formula  space group  case  functional  remark  result  lab value
CuSrSeF  P4/nmm  uniaxial [110] strain of +2%  hybrid DFT (HSE06)  -  lowest optical phonon at the zone centre (negative if imaginary) 57.02 cm⁻¹  -
SnIn₄O₈  C2/m  -  DFT (r2SCAN)  doubtful  hole mass (harmonic mean over directions) 3.711 m_e  -
AgKF₂  P6₃/mmc  biaxially strained by -3% in the (112̄0) plane  DFT (PBEsol)  -  mean electronic relative permittivity 2.821; long-wavelength refractive index (mean over directions) 1.680  -
Cd3HgZn2Te6  P3m1  at 0.5 GPa  vdW-DF-C09  -  volume 32.4 Å³/atom  -
La2YF3Br6  C2/m  -  optPBE-vdW  -  volume 31.5 Å³/atom  -
ZrTiPt2Si2  P-4m2  -  PBEsol+DMFT  -  largest lasting moment of a d shell in the paramagnet 0.051 μB; largest instantaneous moment of a d shell 1.566 μB  -
PtGaGe  F-43m  -  PET-OMat-S (machine-learned potential)  -  bulk modulus 110 GPa  -
TiSrO₃  P2₁/m  uniaxial [001] strain of -3%  DFT (r2SCAN)  -  lowest optical phonon at the zone centre (negative if imaginary) 67.74 cm⁻¹; mean electronic relative permittivity 3.386; long-wavelength refractive index (mean over directions) 1.840  unstrained TiSrO3 (Pm-3m): electronic permittivity = 6.1 (refractive index squared); unstrained TiSrO3 (cubic, Pm-3m): refractive index = 2.41 (298 K)
B20 NiSi  P2₁3  -  DFT (PBEsol)  without LO-TO splitting  highest zone-center phonon frequency 383 cm-1  NiSi (Pnma): highest zone-centre phonon = 398 cm⁻¹ (film, Raman scattering at room temperature)
Au₈PtNi  P4/m  -  EAM (force field)  -  bulk modulus 167 GPa  -
CdSbP  C2  uniaxial [100] strain of +1%  MACE-MPA-0 (machine-learned potential)  without LO-TO splitting  highest zone-center phonon frequency 351 cm-1  -
Mg2Sc2Cd3Zn  P-4m2  -  SG4  -  calculated band gap 0.00 eV  -
AgKPo  P4/nmm  -  M06-SX  -  calculated band gap 0.74 eV  -
rutile RuO₂  -  +2.25% shear, axes [100] and [001]  hybrid DFT (HSE06)  -  calculated band gap 0.00 eV  unstrained RuO2 (rutile, P42/mnm): band gap = 0 eV (metallic, no gap)
IrTaSi  F4̄3m  uniaxial [111] strain of -3%  DFT (r2SCAN)  -  energy relative to the unstrained cell 15.27 meV/atom; uniaxial stress, positive in tension -9.439 GPa  -
CsCl-type CaO  -  -  SCAN  -  volume 12.2 Å³/atom  CaO (Fm-3m): volume = 13.91 Å³/atom (diffraction)